LiCu2BP2O8(OH)2 (C2/c): theory against experiment

Volume. Measurements give 9.64 Å³/atom (296 K, diffraction). Calculations give 9.65 Å³/atom with r²SCAN+U and 9.67 Å³/atom with r2SCAN.